First-principles data

CsCu2Br3 [Cmcm], at 1 GPa; LDA; cell volume per atom 24.9 A^3/atom; vs experiment: CsCu2Br3 (Cmcm) at ambient pressure: volume = 29.52 Å³/atom (diffraction)
tetragonal PdHgPb₄ [I422], uniaxial strain ε = -1% along [001]; PET-OMat-S (machine-learned potential); cell volume per atom 27.2 A^3/atom
monoclinic ordered LaSbTe₀.₅Se₀.₅ [P2₁/m], 3 GPa; r²SCAN; cell volume per atom 28.7 A^3/atom
cubic AsTe [Fm3̄m], uniaxial strain ε = +0.8% along [111]; PBEsol; cell volume per atom 25.0 A^3/atom
MgZnO2 [P3m1], +1% biaxial strain in the (0001) plane; rigid-ion Morse (force field); cell volume per atom 11.9 A^3/atom
tetragonal LaPdGa₆ [P4/mmm]; MACE-MPA-0 (machine-learned potential); cell volume per atom 19.7 A^3/atom
monoclinic PdNiSi₂ [P2₁/m]; PBEsol; cell volume per atom 13.3 A^3/atom
Zr4S2SeTe5 [Pm]; rev-vdW-DF2; cell volume per atom 28.1 A^3/atom
nickel; PBE; cell volume per atom 10.9 A^3/atom; vs experiment: volume = 10.94 Å³/atom (293 K, diffraction)
tetragonal Pb₃ZrTi₂O₉ [P4/mmm]; r²SCAN; cell volume per atom 12.9 A^3/atom
rhombohedral Li₂AuAgCd₄ [R3m]; PET-OMAD-S (machine-learned potential); cell volume per atom 17.6 A^3/atom
rhombohedral GaAlNAs [R3m]; rev-vdW-DF2; cell volume per atom 16.7 A^3/atom